Computed values

When a (001) slab of Al4GeO8 (space group C2/m, no. 12) (film thickness 7.6 Å) is calculated with PBE+D3, the theoretical E_gap is 1.81 eV.
We ran AM05 on LaSc2S3 (space group Immm, no. 71) and found that its theoretical E_gap is 0.00 eV.
When Y4AlGaN6 (space group R3) is calculated with PBE0@PBE, the theoretical E_gap is 3.79 eV.
We ran PBE on the (11-20) surface of ScHgGaO4 (space group R3m) (6.7 Å film) and found that its theoretical E_gap is 1.74 eV.
We ran PBEsol on Al3GaAs4 (space group Pm-3m, no. 221) and found that its theoretical E_gap is 0.00 eV. Measurements on Ga0.25Al0.75As (alloy, F-43m) find a band gap of 2.0 eV (300 K, indirect, Schottky barrier photoresponse).
We ran r²SCAN on the (001) surface of MgO (space group Fm-3m) (10.5 Å film) and found that its theoretical E_gap is 4.30 eV. Experimentally, bulk MgO (Fm-3m) has a band gap of 7.77 eV.
When TiRhCoAl (space group P4mm) is calculated with PBE, the theoretical E_gap is 0.00 eV.
When HfSn3Se8 (space group P-3m1, no. 164) is calculated with PBEsol, the theoretical E_gap is 0.00 eV.
When zinc-blende SiGe (space group F-43m) is calculated with HSEsol, the theoretical E_gap is 1.09 eV. Experiment gives Si0.5Ge0.5 (alloy, amorphous) an optical gap of 1.43 eV (film, hydrogenated a-Si,Ge:H, about 50 at.% Ge, magnetron sputtered, Tauc plot).
We ran HSE06@PBE on Cd3ZnSe4 (space group Amm2, no. 38) and found that its theoretical E_gap is 1.43 eV.
We ran PBEsol on a (0001) film of Cu (about 15 Å thick) and found that its theoretical E_gap is 0.00 eV.
When a sheet of SbScSe2Te (space group R3m, no. 160) (2-layer stack) is calculated with LDA, the theoretical E_gap is 0.00 eV.
When a (11-20) slab of Al2NP (space group P3m1, no. 156) (film thickness 3.5 Å) is calculated with HSE06+D3(BJ), the theoretical E_gap is 3.58 eV.
We ran r²SCAN on a (110) slab of Cs2MoTlF6 (space group Fm-3m, no. 225) (film thickness 10.1 Å) and found that its theoretical E_gap is 1.35 eV.
We ran PBEsol on a (110) slab of B2 YCu (film thickness 14.5 Å) and found that its theoretical E_gap is 0.00 eV. As measured, bulk YCu (B2 (CsCl type), Pm-3m) has a band gap of 0 eV (a metal, no gap).
When CdZn5S4Se2 (space group Cm) is calculated with PBE0@PBE, the theoretical E_gap is 3.18 eV.
When a (100) slab of monoclinic gallium sesquioxide (film thickness 11.9 Å) is calculated with PBEsol, the theoretical E_gap is 2.26 eV. As measured, bulk Ga2O3 (β, C2/m) has an optical gap of 4.7 eV (single crystal, (100) face, UV transmission).
We ran PBEsol on a (110) film of platinum dialuminide (~8 Å thick, outermost Al replaced by In) and found that its theoretical E_gap is 0.00 eV.
When a (001) slab of rutile-type silicon(IV) oxide (film thickness 4.0 Å) is calculated with PBE+D4, the theoretical E_gap is 1.99 eV. Experimentally, bulk SiO2 (P42/mnm) has an optical gap of 8.75 eV (single crystal, 290 K, optical absorption threshold).
When K2ClI (space group P4/mmm) is calculated with HSE03, the theoretical E_gap is 5.18 eV.
When a (11-20) slab of w-boron nitride (space group P63mc, no. 186) (film thickness 12.8 Å) is calculated with PBE0@PBE, the theoretical E_gap is 6.17 eV. Measurements on bulk BN (hexagonal (α-BN), P63/mmc) find a band gap of 6.0 eV (approximate).
When a (100) film of TiIrO4 (about 10 Å thick ({110} on the underlying tetragonal axes)) is calculated with RPBE, the theoretical E_gap is 0.00 eV.
When a (10-10) slab of NaLaTe2 (space group R-3m, no. 166) (film thickness 4.0 Å) is calculated with HSE06@PBE, the theoretical E_gap is 1.69 eV.
We ran LDA on the (11-20) surface of wurtzite ZnTe (space group P63mc) (4.3 Å film) and found that its theoretical E_gap is 2.96 eV. In the lab, ZnTe (P63mc) shows an optical gap of 3.13 eV (nanostructure, 1.5 nm, (11-20) face, UV-Vis absorption).